RuGaGe (No. 216)
functional: SevenNet-l3i5 (machine-learned potential)
V/N: 17.4 A^3/atom

SnCdSe2 (No. 186), using the SnZnSe2 cell parameters
functional: r2SCAN+rVV10
lowest zone-center optical phonon frequency (negative if imaginary): 22.76 1/cm

KNa2Bi (Fm-3m), on the lattice of KNa2Sb
functional: LDA
GH: 17.58 GPa
VRH Young's modulus: 43.23 GPa
elastic constant C11: 41.82 GPa
elastic constant C12: 19.08 GPa
elastic constant C44: 23.54 GPa

SrSnS2 (No. 166)
functional: LDA
V/N: 25.1 A^3/atom

ordered Sn0.4Ge0.2Si0.4 (No. 166), ε_biax = -1.6% in the (0001) plane
functional: mBEEF
DOS within ~0.2 eV of EF: 0.111 states/eV per atom

Ta (No. 229), ε_biax = -1.5% in the (111) plane
functional: r2SCAN
calculated electronic band gap: 0.00 eV
expt.: unstrained Ta (Im-3m): band gap 0 eV (a metal, no gap)

SnS (No. 62)
functional: MS0
V/N: 25.0 A^3/atom
expt.: volume 24.31 Å³/atom (diffraction)

Au2CdSiTe4 (No. 121)
functional: r2SCAN
calculated electronic band gap: 0.00 eV

WGeSi (No. 15)
functional: r2SCAN
⟨d⟩ from the W site to its 10 NNs: 2.673 Å

TaNTe (R-3m)
functional: revTPSS
remark: doubtful: it includes the strain energy of another functional's geometry
formation energy from the elements: -0.72 eV atom⁻¹

NbMo2C2 (R-3m)
functional: PBEsol
DOS within ~0.2 eV of EF: 0.508 states/eV per atom
GH: 133.3 GPa
VRH Young's modulus: 347.6 GPa
elastic constant C11: 531.2 GPa
elastic constant C12: 160.4 GPa
elastic constant C13: 199.9 GPa

ordered Mg0.5Zn0.5InF3 (No. 225)
functional: PET-MAD-S 1.6 (machine-learned potential)
polycrystalline longitudinal sound velocity: 4.855 km/s
isotropic aggregate VS: 2.504 km/s
Debye temperature from elastic wave velocities: 348.4 K

CrIr3 (R-3m)
functional: PBEsol+SOC
DOS within ~0.4 eV of EF: 0.797 states/eV per atom
max. atomic spin moment ms: 1.661 μ_B
maximum absolute local orbital moment: 0.046 μ_B

PdTeO3 (P21/m), +1% biaxial strain in the (001) plane
functional: rMGGAC
calculated smallest direct gap: 1.403 eV

ZrPd2Mg (No. 225)
functional: HSE12
lowest zone-center optical phonon frequency (negative if imaginary): 83.15 1/cm

Hf3Co2In3 (No. 189)
functional: PBEsol
B0: 135 GPa